1. CaY2Zn2Au [I4mm]: optB86b-vdW calculated band gap 0.00 eV
2. Sr2PtZn [R3m]: HSEsol calculated band gap 0.00 eV
3. ZnAlPS [R3m], +2% biaxial strain in the (10-10) plane, other dimensions held: DFT-r2SCAN calculated band gap 2.39 eV
4. SbCrF6 [R-3]: PBEsol+U calculated band gap 2.55 eV
5. Na3TeF [Pm-3m]: B1WC calculated band gap 3.26 eV
6. cesium sodium iron chloride double perovskite, +1.5% shear strain between [001] and [110]: revTPSS calculated band gap 0.71 eV; vs experimental value: Cs2NaFeCl6 (Fm-3m): optical gap = 2.1 eV (roughly, at room temperature, by optical absorption and photoluminescence, on a single crystal)
7. KNaTl2I4 [P2/m], +1.5% uniaxial strain along [100]: DFT-PBEsol calculated band gap 2.60 eV
8. Ba2YTaO6 (barium yttrium tantalate) [C2/m]: mBJ calculated band gap 4.74 eV; vs experimental value: Ba2YTaO6 (Fm-3m): band gap = 4.6 eV (powder, diffuse reflectance)